Calculated properties

AgF2I2Y [R3m] / PBE+D3(BJ) (remark: doubtful) / unit-cell parameter c 31.16 angstrom
rhombohedral elemental antimony [R-3m], biaxially strained by -2% in the (10-10) plane / DFT-PBE / unit-cell parameter c 11.25 angstrom / mass density 6.529 g/cm^3 / mean distance to the closest neighbouring atom 2.935 angstrom / shortest Sb–X distance (X in the first shell) 2.935 angstrom / longest Sb–neighbour distance in the first coordination sphere 2.981 angstrom / strain component in the direction normal to (10-10) 1.524 % [lab value: unstrained Sb (R-3m): a = 4.309, c = 11.273 Å (298 K); unstrained Sb (α, R-3m): density = 6684 kg/m³ (293 K)]
VFeN2 [P-4m2], -1% uniaxial strain along [100] / DFT-PBEsol / unit-cell parameter c 4.226 angstrom / mass density 5.707 g/cm^3 / mean distance to the closest neighbouring atom 1.843 angstrom / shortest N–X distance (X in the first shell) 1.831 angstrom / longest N–neighbour distance in the first coordination sphere 1.876 angstrom / average transverse strain 0.406 %
MgAg6 [I4/mmm], -0.5% uniaxial strain along [100] / DFT-PBEsol / unit-cell parameter c 27.71 angstrom / mass density 9.441 g/cm^3 / mean distance to the closest neighbouring atom 2.856 angstrom / shortest Mg–X distance (X in the first shell) 2.860 angstrom / longest Mg–neighbour distance in the first coordination sphere 2.927 angstrom / average transverse strain 0.199 %
ordered Hf0.6Ti0.4N [R-3m], -0.5% axial strain in the [11-20] direction / DFT-PBE / unit-cell parameter c 38.30 angstrom / mass density 10.66 g/cm^3 / mean distance to the closest neighbouring atom 2.202 angstrom / shortest Ti–X distance (X in the first shell) 2.173 angstrom / longest Ti–neighbour distance in the first coordination sphere 2.197 angstrom / average transverse strain 0.127 %
Mg6S5Se [P3m1], biaxially strained by +2% in the (10-10) plane / DFT-PBEsol / unit-cell parameter c 20.04 angstrom / mass density 2.264 g/cm^3 / mean distance to the closest neighbouring atom 2.469 angstrom / shortest Se–X distance (X in the first shell) 2.533 angstrom / longest Se–neighbour distance in the first coordination sphere 2.598 angstrom / strain component in the direction normal to (10-10) -2.107 %
AgClInP [P3m1], biaxially strained by +1.5% in the (10-10) plane / DFT-PBE / unit-cell parameter c 7.191 angstrom / mass density 4.335 g/cm^3 / mean distance to the closest neighbouring atom 2.506 angstrom / shortest Cl–X distance (X in the first shell) 2.661 angstrom / longest Cl–neighbour distance in the first coordination sphere 2.821 angstrom / strain component in the direction normal to (10-10) -1.195 %
Ge2Si3Sn [P3m1], biaxially strained by -1.2% in the (10-10) plane / DFT-PBEsol / unit-cell parameter c 9.784 angstrom / mass density 4.246 g/cm^3 / mean distance to the closest neighbouring atom 2.411 angstrom / shortest Ge–X distance (X in the first shell) 2.423 angstrom / longest Ge–neighbour distance in the first coordination sphere 2.537 angstrom / strain component in the direction normal to (10-10) 0.829 %
OZr3 [P6322], biaxially strained by +0.5% in the (10-10) plane / DFT-PBEsol / unit-cell parameter c 5.185 angstrom / mass density 6.866 g/cm^3 / mean distance to the closest neighbouring atom 2.251 angstrom / shortest Zr–X distance (X in the first shell) 2.250 angstrom / longest Zr–neighbour distance in the first coordination sphere 2.263 angstrom / strain component in the direction normal to (10-10) -0.507 % [lab value: OZr3 (P6322): a = 5.617, c = 5.185 Å (powder, doped, neutron diffraction)]
Cu3In4 [I4/mmm], biaxially strained by +1.5% in the (100) plane / DFT-r2SCAN / unit-cell parameter c 28.05 angstrom / mass density 7.903 g/cm^3 / mean distance to the closest neighbouring atom 2.747 angstrom / shortest In–X distance (X in the first shell) 2.782 angstrom / longest In–neighbour distance in the first coordination sphere 3.649 angstrom / strain component in the direction normal to (100) -1.385 %
C4Ge2Si5Sn [P3m1], biaxially strained by +0.5% in the (10-10) plane / DFT-PBE / unit-cell parameter c 17.45 angstrom / mass density 4.241 g/cm^3 / mean distance to the closest neighbouring atom 1.997 angstrom / shortest C–X distance (X in the first shell) 1.874 angstrom / longest C–neighbour distance in the first coordination sphere 2.060 angstrom / strain component in the direction normal to (10-10) -0.267 %
Cd2SeTe [R3m], at 3 GPa / DFT-PBEsol (remark: doubtful) / unit-cell parameter c 21.40 angstrom